{"formula": "cubic potassium hexabromostannate", "xc": "HSE06 hybrid DFT", "calculated least direct gap [eV]": 2.01}
{"formula": "tetragonal CsAgF2", "sg": "I4/mcm", "xc": "r2SCAN meta-GGA", "calculated least direct gap [eV]": 2.18}
{"formula": "Ni4TeO8", "sg": "C2/m", "xc": "r²SCAN+U", "calculated least direct gap [eV]": 0.62}
{"formula": "hexagonal lithium barium phosphate", "sg": "P6_3", "xc": "HSE06 hybrid DFT", "calculated least direct gap [eV]": 6.61, "density [g/cm³]": 4.02, "energy above competing phases [meV/atom]": -5}
{"formula": "CeCdV2O8", "sg": "I-4m2", "xc": "HSE06 hybrid DFT", "calculated least direct gap [eV]": 3.26}
{"formula": "rhombohedral KGdTe2", "sg": "R-3m", "xc": "r2SCAN meta-GGA", "calculated least direct gap [eV]": 1.70}
{"formula": "CdV2O6", "sg": "Cm", "xc": "HSE06 hybrid DFT", "calculated least direct gap [eV]": 3.98}
{"formula": "trigonal Ca4U2O9", "sg": "P-3c1", "xc": "r2SCAN meta-GGA", "calculated least direct gap [eV]": 1.47}
{"formula": "tetragonal lithium nitride hydride", "sg": "I4_1/a", "xc": "HSE06 hybrid DFT", "calculated least direct gap [eV]": 3.41}
{"formula": "trigonal CsLuO2", "sg": "P-3m1", "xc": "HSE06 hybrid DFT", "calculated least direct gap [eV]": 4.43}
{"formula": "Na2S", "sg": "P42/mnm", "xc": "HSE06 hybrid DFT", "calculated least direct gap [eV]": 2.83}
{"formula": "K2Ba2W3O12", "sg": "P1", "xc": "GGA-PBEsol", "calculated least direct gap [eV]": 4.60}
{"formula": "Ba3Tm4O9", "sg": "R3", "xc": "HSE06 hybrid DFT", "remark": "4f levels left out", "calculated least direct gap [eV]": 5.17}
{"formula": "RbZnAs", "sg": "P-6m2", "xc": "HSE06 hybrid DFT", "calculated least direct gap [eV]": 1.04}
{"formula": "monoclinic CuSnF8", "sg": "C2/m", "xc": "HSE06 hybrid DFT", "calculated least direct gap [eV]": 1.76}
{"formula": "tetragonal Rb3LiO2", "sg": "P4_2/mnm", "xc": "HSE06 hybrid DFT", "calculated least direct gap [eV]": 2.63}
{"formula": "orthorhombic ZnBe2O3", "sg": "Imm2", "xc": "r²SCANh", "calculated least direct gap [eV]": 4.95, "density [g/cm³]": 4.46, "energy above competing phases [meV/atom]": 61}
{"formula": "NaAlS2", "sg": "R-3m", "xc": "r2SCAN meta-GGA", "calculated least direct gap [eV]": 3.63}
{"formula": "rhombohedral PbMg(CO3)2", "sg": "R32", "xc": "r²SCANh", "calculated least direct gap [eV]": 5.29, "calculated band gap with spin-orbit coupling [eV]": 4.72, "density [g/cm³]": 5.01, "energy above competing phases [meV/atom]": 26}
{"formula": "tetragonal K2NbO3F", "sg": "I4mm", "xc": "HSE06 hybrid DFT", "calculated least direct gap [eV]": 3.97}
{"formula": "Na3Sn2NbN4", "sg": "P-3m1", "xc": "HSE06 hybrid DFT", "calculated least direct gap [eV]": 1.92}
{"formula": "NbON", "sg": "P3m1", "xc": "HSE06 hybrid DFT", "calculated least direct gap [eV]": 3.52, "experiment": "NbON (P21/c): band gap = 2.1 eV (film)"}
{"formula": "cubic La3Au3Sb4", "sg": "I-43d", "xc": "HSE06 hybrid DFT", "calculated least direct gap [eV]": 1.05, "experiment": "smallest direct gap = 0.7 eV (polycrystal, optical reflectivity)"}
{"formula": "CsNaAu2S2", "sg": "Cmme", "xc": "HSE06 hybrid DFT", "calculated least direct gap [eV]": 2.88}